Calculated properties

Pb12S10TeSe [C2/m]
functional: DFT (PBEsol)
remark: doubtful: it includes the strain energy of another functional's geometry
ΔH_mix relative to Pb6S5Se (P2/m) and Pb6S5Te (P2/m): 0.920 meV atom⁻¹

FePd3Cu3Al [P-4m2], Cu-site Ga (next to 4 Al, 4 Cu and 4 Pd), dopant: Ga, 16.7%
functional: MS2
mean density of states in a window of roughly ±0.4 eV centred on EF: 0.482 states/eV per atom
spin polarization near the Fermi level: -38.23 %
total spin magnetic moment of the cell: 6.747 Bohr magnetons
maximum spin magnetic moment on a single atom: 3.175 Bohr magnetons

rutile stannic oxide, (001)-oriented surface, film 6.4 angstroms in thickness
functional: DFT (PBEsol)
EA: 6.11 eV
measured: SnO2 (P42/mnm): electron affinity 4.8 eV

Pt3Au2Cu, (100)-oriented slab, around 9 Å in thickness, indices relative to the ordered structure's axes, outermost Au exchanged for Ag
functional: DFT (PBEsol)
workfunction: 4.91 eV

Si3H, 2D sheet, F substitution at the outermost H sites
functional: TPSS
VBM depth below vacuum: 6.42 eV

ZnAlInSe4 [I-4], neutral Al-on-In antisite, 35-atom cell, from the pure elements
functional: DFT (r2SCAN)
defect formation energy: -0.77 eV

wurtzite aluminum nitride [P63mc], neutral H interstitial, Al-rich case, periodic cell with 48 atoms
functional: DFT (LDA)
remark: doubtful: it includes the strain energy of another functional's geometry
defect formation energy: 2.56 eV

hafnium monocarbide [I4/mmm], Hf-site Sc, 12.5% Sc doping, +0.5% biaxial strain in the (001) plane
functional: DFT (PBEsol)
a-axis length: 3.272 Å
lattice constant c: 4.610 Å
average distance from the dopant site to its 6 nearest neighbors: 2.324 Å
relative change in mean atomic volume: -0.052 %

Cs4PBr [R-3m], (11-20) surface, 15.6 Å film
functional: DFT (PBE)
EA: 1.88 eV

NiSi3P4 [I-42m], neutral Ni-on-P antisite defect, relative to the pure elements, supercell of 32 atoms
functional: WC
remark: doubtful: it includes the strain energy of another functional's geometry
defect formation energy: 1.46 eV

cesium hexafluorostannate [P-3m1], (11-20)-oriented surface, film 12.6 angstroms in thickness
functional: DFT (PBEsol)
specific surface energy: 0.26 J/m²

GeSSe, neutral Ge monovacancy in a sheet, biaxial strain ε∥ = -1%, cell size 36 atoms
functional: hybrid DFT (HSE06)
calculated max. energy gap near EF: 0.514 eV
maximum spin magnetic moment on a single atom: 0.071 Bohr magnetons

Th2CoN3 [Immm], (100)-oriented surface, film 7.0 angstroms in thickness
functional: DFT (r2SCAN)
remark: doubtful: it includes the strain energy of another functional's geometry
specific surface energy: 2.02 J/m²

ordered Sn0.375Si0.125Ge0.5 [R3]
functional: DFT (r2SCAN)
V/N: 24.6 Å³ per atom

ordered In0.6Ga0.4P0.4As0.6 [R3m]
functional: DFT (PBEsol)
ΔHf: -0.21 eV per atom

GaAlAsSb [P3m1], (11-20) surface, 8.5 Å film
functional: DFT (PBE)
average nearest-neighbor distance ⟨dNN⟩: 2.519 Å
film thickness measured between the outermost atomic centers: 7.237 Å
minimum atomic pair distance r_min: 2.440 Å

Pt2GeSi, (100) film, about 7 Å thick ({110} on the underlying tetragonal axes), with Zr for the outermost Ge
functional: PBEsol+SOC
mean density of states in a window of roughly ±0.2 eV centred on EF: 0.424 states/eV per atom

Sn3SiS8 [C2/m]
functional: PBE+D3(BJ)
V/N: 21.3 Å³ per atom

orthorhombic germanium monoselenide, 2D sheet, 2 layers thick
functional: DFT (r2SCAN)
EA: 3.51 eV
measured: GeSe (Pnma): electron affinity 4.27 eV (ionisation energy less the band gap)

AlCu [R-3m], (10-10) surface, 6.4 Å film
functional: DFT (PBE)
average nearest-neighbor distance ⟨dNN⟩: 2.517 Å
film thickness measured between the outermost atomic centers: 5.048 Å
minimum atomic pair distance r_min: 2.490 Å

ordered AlAs0.5P0.25Sb0.25 [Pm]
functional: GFN1-xTB (tight binding)
V/N: 22.3 Å³ per atom

TiTeSe, 2D sheet
functional: DFT (LDA)
mean density of states in a window of roughly ±0.4 eV centred on EF: 0.447 states/eV per atom

ordered InSe0.5S0.5 [R3m], 2D sheet, 2 layers thick
functional: RPBE+D3
remark: doubtful
EA: 4.30 eV

ordered KMg0.5Zn0.5F3 [Fm-3m], neutral K monovacancy, 30-atom supercell
functional: DFT (PBE)
average outward movement of the atoms coordinating the defect site: 0.062 Å
largest displacement of a host atom: 0.097 Å